* N2ScY (P4/mmm, #123), -0.8% axial strain in the [110] direction: PET-MAD-S 1.6 (machine-learned potential) E(ε) − E(0) 0.853 meV/atom, stress along the uniaxial loading direction (positive for tension) -2.637 GPa
* HfN4Ti2W (P3m1, #156), under 4.5 GPa: DFT-LDA DOS within ~0.2 eV of EF 0.511 states/eV per atom
* Al2BaO6Zr (R32, #155), under 12 GPa: GGA-PBE relative volume variation -6.379 %
* LiAgSiSe3 (Cc), at 6 GPa: GGA-PBEsol crystal density 5.518 g/cc, average nearest-neighbour interatomic distance 2.352 Å, average of the 3 shortest interatomic distances from the Si site 2.272 Å
* Gd5GaAl2 (I4/mcm): PBE+U magnetic moment per atom 4.8 Bohr magnetons per atom
* Nb2O10SbTa (Pm, #6): HSE theoretical minimum vertical band gap 3.665 eV
* K2Li8NbO10V (P1, #1): HSE theoretical minimum vertical band gap 3.822 eV
* Be4GaRe (F-43m, #216): GGA-PBE volume per atom 10 Å³ per atom
* AlAs3BiIn3 (R3m, #160): GGA-PBE DOS within ~0.2 eV of EF 0.098 states/eV per atom
* TaW (Imma, #74): GGA-PBE ΔEf -0.1 eV per atom
* BaCaHf2O6 (P4/mmm, #123): SevenNet-0 (machine-learned potential) (remark: without LO-TO splitting) highest Γ-point phonon frequency 786 1/cm
* GeO6SnZn2 (R3, #146): PW91 theoretical band gap Eg 1.7 eV
* ordered Sn0.125Ge0.875O (Cm, #8): rVV10 average of the 3 shortest interatomic distances from the O site 2.003 Å
* CNbTa (P3m1, #156): SevenNet-l3i5 (machine-learned potential) elastic modulus C44 75.73 GPa, ν (Hill average) 0.332, vL (polycrystal) 5.638 km/s, polycrystalline transverse sound velocity 2.830 km/s, elastic Debye temperature θD 390.3 K
* B2CoFe2Pt (Cm, #8): GGA-PBEsol DOS within ~0.2 eV of EF 0.868 states/eV per atom, spin polarization around the Fermi energy -45.52 %, largest single-site spin moment (m_max) 2.168 μ_B
* Ge2Si (I-4m2, #119), under biaxial strain of +1% in the (001) plane: Tersoff (force field) volume per atom 22 Å³ per atom
* monoclinic WO3 (P21/c), +2% uniaxial strain along [100], other dimensions held: GGA-PBE average electron effective mass 0.38 m_e; vs measured: unstrained WO3 (P21/c): electron mass 0.9 m_e (298 K, approximate value)
* Ni8SiGe3 (P-6m2), at 12 GPa: r²SCAN volume per atom 11 Å³ per atom
* BaFe2HfO6 (P4/mmm, #123): PET-OMat-S (machine-learned potential) (remark: without LO-TO splitting) highest Γ-point phonon frequency 796 1/cm
* InN6Sc2Y3 (Cm, #8), under biaxial strain of -1.5% in the (010) plane: GGA-PBEsol directionally averaged hole effective mass (harmonic mean) 0.541 m_e, E(ε) − E(0) 7.418 meV/atom, mean in-plane normal stress in the tension-positive convention -6.062 GPa
* HfPtSe3Te, isolated sheet, under an in-plane biaxial strain of -0.8%: GGA-PBEsol average nearest-neighbour interatomic distance 2.568 Å, vertical distance between the top and bottom atoms 3.771 Å, shortest Se nearest-neighbour distance 2.510 Å, longest Se–X distance (X = first-shell neighbor) 2.717 Å
* L10 NiFe (P4/mmm), -2% biaxial strain in the (001) plane: EAM (force field) volume per atom 10 Å³ per atom; vs measured: unstrained NiFe (P4/mmm): volume 11.49 Å³/atom (diffraction)
* ordered MgS0.5Se0.5 (P3m1, #156), under 6 GPa: HSE06@PBE theoretical minimum vertical band gap 4.157 eV
* NbMoS3Se (P3m1): DFT-LDA DOS within ~0.2 eV of EF 0.465 states/eV per atom
* β-N4Si3 (P6_3/m, #176): LAK volume per atom 10 Å³ per atom; vs measured: volume 10.39 Å³/atom (150 K, diffraction)
* 1T-Te2Ti (P-3m1, #164), under biaxial strain of +1% in the (0001) plane: DFT-LDA (remark: without LO-TO splitting) highest Γ-point phonon frequency 276 1/cm
* GePtRu3Si3 (Pm, #6), keeping the PtNi3GeSi3 lattice: GGA-PBE DOS within ~0.2 eV of EF 0.695 states/eV per atom
* GeInScSe4 (I-4m2, #119): GGA-PBEsol ΔEf -0.7 eV per atom
* Ge2NiPd (P2_1/m, #11), -0.75% axial strain in the [010] direction: GGA-PBE DOS within ~0.2 eV of EF 0.350 states/eV per atom
* BN2Sc (Aem2, #39), keeping the GaBN2 lattice: r2SCAN+rVV10 average nearest-neighbour interatomic distance 1.534 Å, average of the 3 shortest interatomic distances from the Sc site 2.048 Å
* ordered Zr0.75Hf0.25O2 (Pmm2, #25): GGA-PBEsol average electron effective mass 0.78 m_e
* Ge4N8SiSn (R3m, #160): r²SCAN volume per atom 10 Å³ per atom